With revPBE, we obtain for Zn2MoO4(SeO3) (P21) (remark: it relaxed far from the starting structure) a volume of 18.7 Å³ per atom. As measured, Zn2MoO4(SeO3) (P21) has a volume of 13.87 Å³/atom (293 K, diffraction).